Simulation summary

PdPtSe₂S₂, nanosheet by PBEsol -> a 5.518 Å, lattice parameter b 5.624 Å, nearest-neighbor distance averaged over all atoms 2.282 Å, geometric thickness (center to center of the outermost atoms) 1.653 Å, mean bond length at the Se site for 3-fold coordination 2.404 Å
orthorhombic ordered GeTe₀.₅Se₀.₅ (No. 26) by PBE0@PBE -> calculated minimum direct band gap 1.420 eV
tetragonal ordered ZnS₀.₈Te₀.₂ (No. 119), (1 0 0) surface plane, slab thickness = 5.8 Å by LDA -> nearest-neighbor distance averaged over all atoms 2.287 Å, slab thickness d between the centres of the outermost atoms 4.624 Å, minimum distance between any two atoms 2.245 Å
indium antimonide, (1 1 0) surface plane, slab thickness = 9.4 Å by PBE -> γ_surf 0.34 J/m2
tetragonal CrTi₃ZrN₅ (No. 107) by r²SCAN -> density of electronic states g(E) within roughly 0.2 eV on either side of the Fermi level 0.352 states/eV per atom, electron spin polarization in an energy window around E_F -7.16 %, largest on-site spin moment 2.280 μB
tetragonal In₄SbAsP₂ (No. 111) by PET-OMat-S (machine-learned potential) -> atomic volume 29.6 A^3/atom
Cs2PtBr6, (110) film, about 8 Å thick, with I for the outermost Br by r2SCAN+rVV10 -> ionisation energy 5.86 eV
Cd5SSe2Te2 (Cm) by PBE -> ΔH_f -0.54 eV/atom
trigonal ordered Ga₀.₅Al₀.₅P (No. 156), neutral aluminum vacancy defect (site 2 of 3), simulation box of 36 atoms by PBEsol -> mean outward displacement of first-shell atoms from the defect site -0.213 Å, maximum change in position of a host atom 0.216 Å
orthorhombic hafnium silicate (No. 65) by PBE -> atomic volume 10.4 A^3/atom [measured: HfSiO4 (I41/amd): volume 10.73 Å³/atom (diffraction)]
monoclinic Si₂GeO₆ (No. 5) by PBE -> ε_∞ (isotropic average) 2.617, polarization-averaged long-wavelength refractive index 1.618
NiAl3 (Cmmm), Pd substituting for Ni, 12.5% Pd by PBE -> density of electronic states g(E) within roughly 0.4 eV on either side of the Fermi level 0.428 states/eV per atom
triclinic In₂Ga₄ScAlO₁₂ (No. 1) by PBE -> electron effective mass m* 0.28 m0
quicklime, (1 1 0) surface plane, slab thickness = 6.8 Å by PBE -> electron affinity χ 1.47 eV [measured: CaO (Fm-3m): electron affinity 1 eV]
cubic Mg₂PbO₄ (No. 227) by PBEsol+D3(BJ) -> hole effective mass (harmonic mean over directions) 1.555 m0
cubic BaPtP (No. 198), neutral barium vacancy defect, pure-element reservoirs, 24-atom supercell by PET-OMAD-S (machine-learned potential) -> defect formation energy 2.81 eV
monoclinic ordered W₀.₇₅Mo₀.₂₅Te₂ (No. 6) by PBE+D3(BJ) -> a 6.277 Å, lattice parameter b 3.487 Å, ρ_calc 9.376 g cm⁻³, nearest-neighbor distance averaged over all atoms 2.743 Å, cell angle beta (conventional cell) 90.92 deg, mean bond length at the Te site for 3-fold coordination 2.761 Å
hexagonal PdAu (No. 187), (112̄0) surface plane, slab thickness = 8.4 Å by PBE -> WF 5.10 eV
monoclinic ordered Hf₀.₅Ti₀.₅Si (No. 11), (0 1 0) surface plane, slab thickness = 3.7 Å by SevenNet-0 (machine-learned potential) -> γ_surf 1.91 J/m2
monoclinic BiSb₅Te₉ (No. 8), nanosheet, 2L by r2SCAN+D3(BJ) -> nearest-neighbor distance averaged over all atoms 3.025 Å, geometric thickness (center to center of the outermost atoms) 17.85 Å, average layer-to-layer distance 10.41 Å
Ge4SeS3 (R3m) by LDA (remark: doubtful: it includes the strain energy of another functional's geometry) -> excess enthalpy over a mechanical mixture of R3m GeS and R3m GeSe 6.887 meV/atom
Ga2Al2SnO8 (C2/m), Cl substituting for O (site 2 of 4), 6.25% Cl by r²SCAN -> a 12.09 Å, lattice parameter b 3.097 Å, lattice parameter c 9.525 Å, mean dopant–neighbour distance over the 3 closest atoms 2.470 Å, relative change in volume per atom 7.430 %
yttrium nitride, (001)-oriented film, t ≈ 7 Å, outermost Y atoms replaced with In by LDA (remark: doubtful) -> density of electronic states g(E) within roughly 0.2 eV on either side of the Fermi level 0.316 states/eV per atom
cubic Zr₄Co₄BiSb₃ (No. 215) by PBEsol -> hole effective mass (harmonic mean over directions) 1.336 m0, highest Γ-point phonon frequency of the simulation cell 260.8 cm⁻¹, excess enthalpy over a mechanical mixture of F4̄3m ZrCoBi and F4̄3m ZrCoSb 2.316 meV/atom
CoNi3Si8 (Pmmm), neutral Ni interstitial, 24-atom cell, from the pure elements by SevenNet-l3i5 (machine-learned potential) -> defect formation energy 0.17 eV
hexagonal ordered AlSe₀.₅S₀.₅ (No. 187) by PBE+D3(BJ) -> a 3.637 Å, lattice parameter c 16.00 Å
Cu2InAlO4 (C2/m) by PBEsol -> bulk modulus 158 GPa
Cd₂HgCl₆, nanosheet by LDA -> electron affinity χ 5.14 eV
tetragonal YSc₄N₅ (No. 139) by PBEsol -> a 3.229 Å, lattice parameter c 22.71 Å, ρ_calc 4.753 g cm⁻³, nearest-neighbor distance averaged over all atoms 2.209 Å, minimum distance between any two atoms 2.189 Å
Nb3Al5 (Pmmm) by PBE -> density of electronic states g(E) within roughly 0.4 eV on either side of the Fermi level 0.511 states/eV per atom
GeSi3C3Sn (R3m) by GFN1-xTB (tight binding) -> density of electronic states g(E) within roughly 0.4 eV on either side of the Fermi level 0.091 states/eV per atom
monoclinic TaWS₃Se (No. 12), nanosheet, 2L by PBE+D3(BJ) -> density of electronic states g(E) within roughly 0.2 eV on either side of the Fermi level 0.487 states/eV per atom